Compound	Symmetry	Case	experiment	Theory	Remark	Result
antifluorite magnesium germanide	Fm-3m	Ag(Mg), 1 in 32	-	DFT-PBEsol	doubtful	energy of substitution 0.65 eV
InGaAl2O6	R3	V(Ga)^×, 40-atom cell	-	DFT-PBE	-	total spin moment per cell 3 Bohr magnetons; maximum atom-resolved spin moment 0.358 Bohr magnetons
yttrium tantalate (YTaO4)	I-4m2	-	YTaO4 (M' monoclinic, P2/c): formation enthalpy -2067 kJ/mol (powder, 298 K, oxide melt solution calorimetry with literature oxide enthalpies)	SevenNet-l3i5 (machine-learned potential)	-	heat of formation -3.19 eV/atom
Hf4ZrC5	C2/m	neutral C vacancy (next to 6 Hf), 30-atom cell	-	r2SCAN+rVV10	-	D(E) averaged from about 0.4 eV below to about 0.4 eV above EF 0.149 states/eV per atom
hexagonal diamond Si	P63/mmc	(11-20) surface, 5.7 Å film, hydrogen-capped	-	DFT-PBE	-	electron affinity (EA) 3.04 eV
NiAuSn6Bi2	C2	In(Sn) (site 1 of 3), 5.56% In	-	optB86b-vdW	-	D(E) averaged from about 0.4 eV below to about 0.4 eV above EF 0.443 states/eV per atom
1T-titanium diselenide	-	Sn(Ti), 1 in 9	-	optB88-vdW	-	D(E) averaged from about 0.4 eV below to about 0.4 eV above EF 0.362 states/eV per atom
Sn2GeSe6	C2/m	sheet, 1 layer	-	r2SCAN+D3(BJ)	-	VBM depth below vacuum 6.14 eV
In4NAs3	R3m	-	-	DFT-PBEsol	-	D(E) averaged from about 0.2 eV below to about 0.2 eV above EF 0.096 states/eV per atom
Al2AsSb	R3m	-	-	DFT-PBE	-	elastic modulus C13 28.70 GPa; elastic modulus C33 115.0 GPa; elastic modulus C44 29.36 GPa
Ta3Ti2C5	C2/m	-	-	DFT-PBE	-	D(E) averaged from about 0.4 eV below to about 0.4 eV above EF 0.298 states/eV per atom
Ge5SiN8	Pm	neutral H interstitial, 28-atom cell	-	DFT-r2SCAN	-	calculated max. energy gap near EF 2.643 eV; calculated HOMO-LUMO gap 0.000 eV
antimony selenide (Sb2Se3)	Pnma	sheet, 1 layer	Sb2Se3 (Pnma): electron affinity 4.15 eV	DFT (LDA)	-	electron affinity (EA) 4.44 eV
TaSTe	R3m	-	-	LDA (VWN)	-	D(E) averaged from about 0.2 eV below to about 0.2 eV above EF 0.981 states/eV per atom; mean Fermi speed 2.187 10⁵ m/s
In6Al2N7As	Cm	Pb(In) (site 5 of 6), 1 in 12	-	DFT-PBE	-	energy of substitution 1.92 eV
WMoS2Se2	Pm	sheet, 2 layers	-	PBE+D3(BJ)	-	cleavage energy Ecl 0.57 J/m2